crystal & symmetry & method & isotropic shear modulus [GPa] & isotropic Young's modulus [GPa] & Poisson coefficient ν in the isotropic approximation & stiffness matrix element C11 [GPa] & stiffness matrix element C12 [GPa] & stiffness matrix element C13 [GPa] & measured \\
\hline
PbF2 & Fm-3m & HSE06 & 24.9 & 66.9 & 0.344 & 110 & 52.3 & 52.3 & shear modulus = 22.97 GPa (fluorite, single crystal, 300 K, Hill average of single-crystal constants, ultrasonic pulse), Young's modulus = 60.6 GPa (β), Poisson's ratio = 0.33 (β), C11 = 96.1 GPa (at room temperature), C12 = 46.63 GPa (cubic, single crystal, 298 K) \\
helvine (Be₃Mn₄Si₃O₁₂S) & - & SCAN & 46.2 & 123 & 0.334 & 171 & 100 & 100 & - \\
powellite (CaMoO₄) & - & optB86b-vdW & 38.8 & 101 & 0.297 & 147 & 64.1 & 49.1 & shear modulus = 40 GPa (tetragonal, single crystal, 298 K, Hill average of single-crystal constants, adiabatic, ultrasonic pulse), Young's modulus = 103 GPa, Poisson's ratio = 0.29, C11 = 144 GPa (single crystal, 293 K), C12 = 64.8 GPa (single crystal, 293 K), C13 = 46.6 GPa (tetragonal, single crystal, 298 K) \\
O'3-NaNiO₂ & C2/m, no. 12 & PBE0 & 83.9 & 207 & 0.231 & 214 & 72.7 & 54.7 & - \\
cubic BAs & - & LDA & 134 & 309 & 0.151 & 290 & 75.9 & 75.9 & shear modulus = 128 GPa (zincblende, single crystal, averaged), Young's modulus = 388 GPa (cubic, single crystal), Poisson's ratio = 0.22 (cubic), C11 = 291 GPa (single crystal, 295 K, picosecond interferometry), C12 = 79.5 GPa (zinc blende, single crystal, from C11 and literature bulk modulus) \\
BiCuOSe & P4/nmm & vdW-DF2 & 15.4 & 42.6 & 0.381 & 108 & 41.1 & 40.6 & Young's modulus = 76.5 GPa (tetragonal, ZrSiCuAs type), Poisson's ratio = 0.25 (298 K) \\
chalcopyrite CuInTe₂ & - & revTPSS & 19.7 & 52.0 & 0.319 & 64.4 & 40.0 & 39.6 & Young's modulus = 64 GPa (chalcopyrite, ultrasound), Poisson's ratio = 0.313 \\
RuO2 & Pa-3 & PBE+D3 & 154 & 392 & 0.276 & 475 & 200 & 200 & - \\
A15 Nb3Sn & Pm-3n & PBEsol & 36.4 & 102 & 0.404 & 232 & 151 & 151 & Young's modulus = 130 GPa (A15, polycrystal, 300 K, reacted layer, about 1-2 at.% Cu, slightly Sn-poor, vibrating reed), C11 = 253.8 GPa (single crystal, 300 K, 24.5 at.% Sn, ultrasonic), C12 = 112.4 GPa (A15, single crystal) \\
cubic Co₃O₄ & - & rVV10 & 80.2 & 213 & 0.326 & 293 & 160 & 160 & shear modulus = 83.7 GPa (polycrystal, 295 K, resonant ultrasound spectroscopy), Young's modulus = 219 GPa (polycrystal, 295 K, resonant ultrasound spectroscopy), Poisson's ratio = 0.308 (polycrystal, 295 K, resonant ultrasound spectroscopy) \\
1T-TiSe₂ & - & vdW-DF3-opt2 & 27.5 & 67.5 & 0.225 & 115 & 26.1 & 17.8 & C11 = 120 GPa (trigonal, single crystal, inelastic neutron scattering), C12 = 42 GPa \\
rock salt NaCl & - & HSE06+D3 & 18.4 & 45.9 & 0.247 & 68.5 & 11.1 & 11.1 & shear modulus = 14.8 GPa, Young's modulus = 40.1 GPa, Poisson's ratio = 0.25 (298 K), C11 = 48.7 GPa (cubic, single crystal, 298 K), C12 = 12.9 GPa (295 K) \\